DFT results

crystal	symmetry	case	theory	remark	result	measured
CdMgTe3Zn	Cc	-	PET-OMat-S (machine-learned potential)	-	formation energy -0.6 eV per atom	-
AgLa2Mg3	Pmm2	-	HSE06 hybrid DFT	-	density of states within about 0.4 eV of the Fermi level 0.674 states/eV per atom	-
CdMg2O5Zn2	R-3m	under uniaxial strain of +0.75% in the [1-100] direction	PET-MAD-S 1.6 (machine-learned potential)	doubtful: the result may have an error that comes from the set-up or the analysis	mean lattice thermal conductivity at 300 K 5.949 W/(m K); lattice thermal conductivity across the c axis at 300 K 6.681 W/(m K); lattice thermal conductivity along the c axis at 300 K 4.484 W/(m K); mean lattice thermal conductivity at 300 K with a single isotope of each element 6.039 W/(m K)	-
Cu2GeS3	Cmc21	-	DFT (PBEsol)	-	elastic Debye temperature 359.5 K	Cu2GeS3 (Cc): Debye temperature 254 K (300 K)
Cl2HgO2Sn2	C2/m	-	r2SCAN meta-GGA	-	mean distance from Sn to its 3 nearest neighbours 2.296 Å	-
Hf3N4	R-3m	-	DFT (PBEsol)	-	calculated smallest direct gap 1.419 eV	Hf3N4 (I-43d): band gap 1.8 eV (at an unstated temperature, by x-ray absorption and emission)
Mg5O6Zn	Amm2	-	DFT (PBEsol)	-	volume 11 Å³ per atom	-
Sc3Pt2In	P4/mmm	-	r2SCAN+SOC	-	volume 19 Å³ per atom	-
CaAlNO	Pmc21	-	r2SCAN+D3(BJ)-ATM	-	formation energy -2.3 eV per atom	-
La2TiY	Pmmm	using the La2YSc cell parameters	MS0	doubtful: it relaxed to a cell whose proportions differ from the given one's by over 8%	calculated band gap 0.0 eV	-
LiAgPbF6	P312	-	DFT (PBEsol)	-	volume 14 Å³ per atom	-
Si4C3Ge	P-43m	+1.5% biaxial strain in the (001) plane	DFT (PBEsol)	doubtful: the k-mesh, or the interpolation on it, may be too coarse	density of states within about 0.2 eV of the Fermi level 0.136 states/eV per atom	-
Ba2CaS3	P-3m1	-	HSE06 hybrid DFT	-	calculated band gap 3.1 eV	-
Pd3Pt2AuIn6	Immm	-	r2SCAN meta-GGA	-	density of states within about 0.4 eV of the Fermi level 0.303 states/eV per atom; highest zone-centre vibration of the computed cell 163.2 cm⁻¹	-
Sb3Sn	Pmm2	-	BEEF-vdW	-	calculated band gap 0.0 eV	-
FeSi	Pm-3m	+2% biaxial strain in the (110) plane	DFT (PBEsol)	-	lowest optical phonon at the zone centre (negative if imaginary) 263.3 cm⁻¹	-
F6SnSr	R-3	-	PET-MAD-S 1.6 (machine-learned potential)	-	shear modulus (Hill average) 25.04 GPa; Young's modulus (Hill average) 64.47 GPa; elastic constant C11 86.02 GPa; elastic constant C12 38.70 GPa; elastic constant C13 20.17 GPa; elastic constant C33 126.1 GPa	-
Al3Fe2Ir	P4/mmm	-	HSE06 hybrid DFT	-	calculated band gap 0.0 eV	-
CdSTe4Zn4	Imm2	-	SG4	-	hole mass (harmonic mean over directions) 0.199 m_e	-
O2S3Sb2Sr2	C2/m	-2.4% (001) biaxial strain	MACE-MPA-0 (machine-learned potential)	-	energy relative to the unstrained cell 7.462 meV/atom; mean in-plane stress, positive in tension -2.304 GPa	-
LiPSr	P-6m2	-2.4% (11-20) biaxial strain	SG4	without LO-TO splitting	highest zone-center phonon 466 cm⁻¹	-
AgMgSr2	Amm2	-	r2SCAN meta-GGA	-	density of states within about 0.2 eV of the Fermi level 0.727 states/eV per atom; mean Fermi velocity 4.548 10⁵ m/s	-
Ca2Pd3Zn	R-3m	-	r2SCAN meta-GGA	-	resistivity times mean free path, ρλ (along c) 14.83 10⁻¹⁶ Ω m²	-
AgCa6Pt	Amm2	under uniaxial strain of +2.25% in the [010] direction	PET-OMAD-S (machine-learned potential)	-	energy relative to the unstrained cell 1.220 meV/atom; uniaxial stress, positive in tension 0.567 GPa	-
Cs3Ag2I	P4/mmm	-	TASK	-	electron effective mass 0.47 electron masses	-
BaSrSbCl	R3m	-	TASK	-	electron effective mass 0.46 electron masses	-
Au3BiSb2Sn6	C2/m	-	r2SCAN meta-GGA	-	lowest optical phonon at the zone centre (negative if imaginary) 40.98 cm⁻¹	-
TaNbPd2	P4/mmm	-	AM05	doubtful	mean Fermi velocity 4.846 10⁵ m/s	-
Ni3P4Sr2	P-4m2	-	PET-OMat-S (machine-learned potential)	-	elastic constant C44 73.91 GPa; Poisson's ratio (Hill average) 0.231; longitudinal speed of sound in a polycrystal 5.836 km/s; transverse speed of sound in a polycrystal 3.450 km/s; elastic Debye temperature 444.4 K	-
AlIr2Mo	P4/mmm	-	HSE06 hybrid DFT	-	bulk modulus 302 GPa	-
AgGeSb	P213	-	r2SCAN meta-GGA	without LO-TO splitting	highest zone-center phonon 170 cm⁻¹	-
CNRu2W2	Pm	-	DFT-LDA	-	formation energy -0.1 eV per atom	-